Simulation summary

PBEsol predicts that RuCo₂PtAl₄ in Cmmm, No. 65 (-1% biaxial strain in the (001) plane) has a longest Ru bond length in the first coordination shell of 2.542 Å and an out-of-plane strain ε⊥ for the (001) orientation of 1.077 %.

PBE+D3(BJ) predicts that Sn₃SSe₅ in P3m1, No. 156 (+1% biaxial strain in the (0001) plane) has an out-of-plane strain ε⊥ for the (0001) orientation of -1.134 %.

PBE gives stannite-type Cu₂CdSnTe₄ an enthalpy of formation of -0.2 eV atom⁻¹.

PBE0 predicts that α-CsPbI3 in Pm-3m has a calculated bandgap of 2.4 eV.

PBEsol predicts that AlGa₃Sb₄ in P-43m, No. 215 (+2.4% uniaxial strain along [111]) has a calculated bandgap of 0.0 eV.

PBE predicts that SrCo₂Ga₉ in P6/mmm, No. 191 has a calculated lowest unoccupied minus highest occupied band energy on the Brillouin-zone sampling grid (can exceed the band gap, 0 if smaller than 0.1 eV) of 0.00 eV.

PBE+U gives Rb₄MnCo₃F₁₂ in Cmmm, No. 65 a cell volume per atom of 15 Å³/atom.

PBE predicts that Ga2AlInO6 in R3 (-1% biaxial strain in the (0001) plane) has a cell volume per atom of 10 Å³/atom.

PET-MAD-S 1.6 (machine-learned potential) predicts that NbRu₂Al in Fm-3m, No. 225 has a bulk modulus of 211 GPa.

PBE predicts that MnPdCo2 in P4mm has a net magnetization of 1.7 μB/atom.

MACE-MPA-0 (machine-learned potential) predicts that tantalum phosphide in P6₃/mmc, No. 194 (at 7.5 GPa) has a cell volume per atom of 15 Å³/atom.

PBEsol gives Ti2PdSi3 in C222 a D(E) averaged from about 0.4 eV below to about 0.4 eV above EF of 0.754 states/eV per atom.

PBE predicts that magnesium niobate in P4₂/mnm, No. 136 has a calculated lowest direct band-gap energy E_dir of 2.207 eV. Experimentally, MgNb2O6 (Pbcn) has an optical gap of 4.2 eV (single crystal, 15 K, optical absorption edge).

PBEsol+U gives a freestanding sheet of nickel iodide (remark: not the ground state) a calculated bandgap of 1.3 eV.

PBE gives MnCoCuPb in F-43m, No. 216 an a of 6.227 Å, a ρ of 10.58 g/cm3 and an average distance from each atom to its closest neighbor of 2.697 Å.

PBE gives PtNi₃Si₄ in Cmc2₁, No. 36 (+1.6% uniaxial strain along [010]) an a of 6.767 Å, a lattice constant b of 11.71 Å, a lattice parameter c of 5.304 Å, a ρ of 7.639 g/cm3, an average distance from each atom to its closest neighbor of 2.327 Å and a shortest Ni–X distance (X in the first shell) of 2.309 Å.

PBE gives Al₂Cu in P-3m1, No. 164 (+2.4% biaxial strain in the (0001) plane) an a of 2.928 Å, a lattice parameter c of 6.174 Å, a ρ of 4.258 g/cm3, an average distance from each atom to its closest neighbor of 2.577 Å, a shortest Cu–X distance (X in the first shell) of 2.577 Å and a longest Cu bond length in the first coordination shell of 2.928 Å. In the lab, unstrained Al2Cu (θ, tetragonal, I4/mcm) shows a density of 4.34 g/cm³.

PBEsol gives CdHgZnTe₃ in P3m1, No. 156 a bulk modulus of 44 GPa.

LDA predicts that platinum disulfide in P-3m1, No. 164 (+2% biaxial strain in the (0001) plane, other dimensions held) (remark: without LO-TO splitting) has a highest optical phonon frequency at Γ of 339 1/cm. As measured, PtS2 (P-3m1) has a highest zone-centre phonon of 343 cm⁻¹ (film, Raman).

LDA predicts that Ba2RuNbO6 in P4/mmm (at 7.5 GPa) has a D(E) averaged from about 0.2 eV below to about 0.2 eV above EF of 0.429 states/eV per atom, a spin polarization ratio near the Fermi energy of -2.82 % and a highest spin magnetic moment among all atomic sites of 0.277 Bohr magnetons.

r2SCAN+rVV10 gives rock-salt titanium carbide a Poisson's ratio (Hill) of 0.206, a longitudinal wave speed cL in a polycrystal of 10.37 km s⁻¹, a transverse sound velocity vt of the polycrystalline aggregate of 6.305 km s⁻¹ and a ΘD (elastic) of 959.0 K. In the lab, it shows a Poisson's ratio of 0.199 (cubic, polycrystal, 293 K, isotropic average from single-crystal data), a longitudinal speed of sound of 10.03 km/s (298 K), a transverse speed of sound of 6.1 km/s (ceramic, 96% dense, pulse-echo ultrasonic) and a Debye temperature of 916 K (single crystal).

LDA predicts that W₃SnSSe₇ in P3m1, No. 156 (-2.4% biaxial strain in the (0001) plane, other dimensions held) has a calculated bandgap of 0.0 eV.

PBE predicts that platinum ditelluride in P-3m1, No. 164 has a D(E) averaged from about 0.2 eV below to about 0.2 eV above EF of 0.428 states/eV per atom.

r2SCAN predicts that PbCdSeTe in R3m (-1.6% uniaxial strain along [0001]) has an a of 4.351 Å, a lattice parameter c of 20.87 Å, a ρ of 7.662 g/cm3, an average distance from each atom to its closest neighbor of 2.983 Å, a shortest Se–X distance (X in the first shell) of 2.903 Å and a longest Se bond length in the first coordination shell of 3.090 Å.